Simulation summary

DFT-PBEsol gives brannerite-type CdV$_2$O$_6$ [C2/m] (+1% biaxial strain in the (010) plane) a cell volume per atom of 11.9 Å^3/atom. When unstrained CdV2O6 (C2/m) is measured, the volume is 12.01 Å³/atom (diffraction).
MACE-MPA-0 (machine-learned potential) gives monoclinic indium copper oxide (InCu$_7$O$_4$) [C2/m] a cell volume per atom of 14.4 Å^3/atom.
DFT-PBEsol gives rock-salt AlP a cell volume per atom of 16.0 Å^3/atom.
DFT-PBEsol predicts that rhombohedral Ge$_5$Si$_9$ [R3m] (+0.5% biaxial strain in the (10-10) plane) has a cell volume per atom of 21.1 Å^3/atom.
DFT-PBEsol gives wurtzite GaP a cell volume per atom of 20.6 Å^3/atom. In the lab, GaP (F-43m) shows a volume of 20.24 Å³/atom (diffraction).
PET-MAD-S 1.6 (machine-learned potential) gives monoclinic zirconium hafnium silicide (ZrHf$_3$Si$_4$) [Pm] (at 2 GPa) a cell volume per atom of 16.9 Å^3/atom.
PET-OMAD-S (machine-learned potential) gives ZnSnCSe [I212121] (+1.5% uniaxial strain along [010]) a cell volume per atom of 19.2 Å^3/atom.
DFT-r2SCAN predicts that wolframite-type ScTaO4 [P2/c] has a cell volume per atom of 11.6 Å^3/atom.